Computed values

r2SCAN predicts that rhombohedral chromium sesquiselenide (remark: metallic, and in good metals electrons carry most of the heat) has a bulk/shear modulus ratio of 1.46, a longitudinal wave velocity of 4.64 km/s, a speed of sound (transverse waves) of 2.77 km/s, a mean sound velocity vm of 3.07 km/s, a ΘD of 334 K and a minimum lattice thermal conductivity of 0.76 W/(m·K). Measurements on it find a longitudinal speed of sound of 4.1 km/s and a transverse speed of sound of 2.5 km/s (polycrystal, quoted from Zhang et al.).
r2SCAN predicts that CrS4Y2 in #29 has a bulk/shear modulus ratio of 1.95, a longitudinal wave velocity of 5.65 km/s, a speed of sound (transverse waves) of 3.12 km/s, a mean sound velocity vm of 3.47 km/s, a ΘD of 373 K and a minimum lattice thermal conductivity of 0.86 W/(m·K).
r2SCAN gives Hf4In5Mn2 in #10 (remark: metallic, and in good metals electrons carry most of the heat) a bulk/shear modulus ratio of 1.66, a longitudinal wave velocity of 4.02 km/s, a speed of sound (transverse waves) of 2.32 km/s, a mean sound velocity vm of 2.58 km/s, a ΘD of 280 K and a minimum lattice thermal conductivity of 0.64 W/(m·K).
r2SCAN gives B4Ru4Sm in #142 (remark: metallic, and in good metals electrons carry most of the heat) a bulk/shear modulus ratio of 2.18, a longitudinal wave velocity of 6.59 km/s, a speed of sound (transverse waves) of 3.52 km/s, a mean sound velocity vm of 3.93 km/s, a ΘD of 515 K and a minimum lattice thermal conductivity of 1.5 W/(m·K).
r2SCAN predicts that B4Ru4Th in #142 (remark: metallic, and in good metals electrons carry most of the heat) has a bulk/shear modulus ratio of 1.88, a longitudinal wave velocity of 6.57 km/s, a speed of sound (transverse waves) of 3.67 km/s, a mean sound velocity vm of 4.09 km/s, a ΘD of 532 K and a minimum lattice thermal conductivity of 1.5 W/(m·K).
r2SCAN predicts that Hf3Mn2Si3 in #63 (remark: metallic, and in good metals electrons carry most of the heat) has a bulk/shear modulus ratio of 1.51, a longitudinal wave velocity of 5.21 km/s, a speed of sound (transverse waves) of 3.09 km/s, a mean sound velocity vm of 3.42 km/s, a ΘD of 404 K and a minimum lattice thermal conductivity of 1.0 W/(m·K).
r2SCAN gives Hf3N2O3 in #8 a bulk/shear modulus ratio of 2.40, a longitudinal wave velocity of 5.77 km/s, a speed of sound (transverse waves) of 2.99 km/s, a mean sound velocity vm of 3.34 km/s, a ΘD of 413 K and a minimum lattice thermal conductivity of 1.1 W/(m·K).
r2SCAN gives Ga2Pt9Zr in #123 (remark: metallic, and in good metals electrons carry most of the heat) a bulk/shear modulus ratio of 2.95, a longitudinal wave velocity of 4.39 km/s, a speed of sound (transverse waves) of 2.12 km/s, a mean sound velocity vm of 2.38 km/s, a ΘD of 285 K and a minimum lattice thermal conductivity of 0.78 W/(m·K).